Computed values

Task: estimate the DFT (PBEsol) result for trigonal SnHf2O6 in P-3m1.
Answer: hole conductivity effective mass (directional harmonic mean) 0.969 m0

Task: estimate the revPBE result for WZ indium phosphide.
Answer: hole conductivity effective mass (directional harmonic mean) 0.114 m0
Experiment gives InP (P63mc) a hole mass of 0.81 m_e (nanostructure, along c, magneto-photoluminescence up to 29 T).